Computed values

SrPd4Pt (Cmmm) was studied in PBEsol, where its average volume per atom equals 18.1 A^3/atom.
HfBr4 (hafnium(IV) bromide) (P2/c) was studied in rev-vdW-DF2, where its average volume per atom equals 32.2 A^3/atom.
trigonal antimony(III) iodide was studied in PET-MAD-S 1.6+D3(BJ) (machine-learned potential), where its average volume per atom equals 40.8 A^3/atom. Experiment gives it a volume of 42.20 Å³/atom (diffraction).
PbSiGe2 (P3m1) was studied in LDA, where its average volume per atom equals 24.7 A^3/atom.
Within PBE, marcasite-type copper diselenide is found to have an average volume per atom of 20.0 A^3/atom. As measured, CuSe2 (Pnnm) has a volume of 20.40 Å³/atom (diffraction).
Ti2AlGaO6 (R3) was studied in PBEsol, where its average volume per atom equals 9.8 A^3/atom.
Within PET-OMat-S (machine-learned potential), InGaAl4N6 (Cm) is found to have an average volume per atom of 11.6 A^3/atom.
SnSi2 (I-4m2) was studied in r²SCAN, where its average volume per atom equals 24.6 A^3/atom.
zinc-blende SiGe (F-43m) was studied in r²SCAN, where its average volume per atom equals 21.5 A^3/atom.
Within r²SCAN, Pt (Fm-3m) is found to have an average volume per atom of 15.3 A^3/atom. In experiments on it, the volume is 15.09 Å³/atom (diffraction).
Cd2ZnO3 (C2/m) was studied in MACE-MPA-0 (machine-learned potential), where its average volume per atom equals 12.5 A^3/atom.
A15 Nb3Sn (Pm-3n) was studied in PET-MAD-S 1.6 (machine-learned potential), where its average volume per atom equals 18.8 A^3/atom. Experiment gives it a volume of 18.64 Å³/atom (diffraction).
Al2Ga4Se3S3 (Cm) was studied in r2SCAN+D3(BJ), where its average volume per atom equals 23.1 A^3/atom.
Within SevenNet-l3i5 (machine-learned potential), tetragonal SrHfO3 (I4/mcm) is found to have an average volume per atom of 13.9 A^3/atom.
Within PET-OMat-S (machine-learned potential), Al2PAs (P3m1) is found to have an average volume per atom of 22.2 A^3/atom.
Within PET-OMAD-S (machine-learned potential), ZrTi2N3 (P-3m1) is found to have an average volume per atom of 10.1 A^3/atom.
In2Ga4P2Sb3As (P1) was studied in PET-OMAD-S (machine-learned potential), where its average volume per atom equals 26.2 A^3/atom.
Within PBE, InGaSe3 (R3c) is found to have an average volume per atom of 24.5 A^3/atom.
CrF3 (chromic fluoride) (R-3c) was studied in r²SCAN, where its average volume per atom equals 11.5 A^3/atom.
rock-salt MgS (Fm-3m) was studied in PBE, where its average volume per atom equals 17.9 A^3/atom. When MgS (Fm-3m) is measured, the volume is 17.61 Å³/atom (diffraction).
NbWAl6 (P4/mmm) was studied in PBEsol, where its average volume per atom equals 15.3 A^3/atom.
Within PBE, CsK3Ag2SbBi (Pm) is found to have an average volume per atom of 38.4 A^3/atom.
Mg2AgLa (Fm-3m) was studied in r²SCAN, where its average volume per atom equals 23.6 A^3/atom.
Si3CGe2 (Imm2) was studied in MS2, where its average volume per atom equals 17.0 A^3/atom.
Within PBE, hexagonal titanium diboride is found to have an average volume per atom of 8.6 A^3/atom. In the lab, it shows a volume of 8.55 Å³/atom (diffraction).
In2GaNAs2 (Imm2) was studied in PBEsol, where its average volume per atom equals 21.4 A^3/atom.
Within PET-OMat-S (machine-learned potential), W2Al2BiSb (Amm2) is found to have an average volume per atom of 18.2 A^3/atom.
Li4Ag8Zn3Ga (Pm-3m) was studied in PBEsol, where its average volume per atom equals 15.0 A^3/atom.
In2TeSe (P4/mmm) was studied in r²SCAN, where its average volume per atom equals 27.8 A^3/atom.
Within PBE, InCu3O2 (R-3m) is found to have an average volume per atom of 16.6 A^3/atom.
Within r²SCAN, TiNbSi4 (P2_1/m) is found to have an average volume per atom of 14.6 A^3/atom.
Within LDA, auricupride (AuCu3) is found to have an average volume per atom of 12.4 A^3/atom. When it is measured, the volume is 13.08 Å³/atom (diffraction).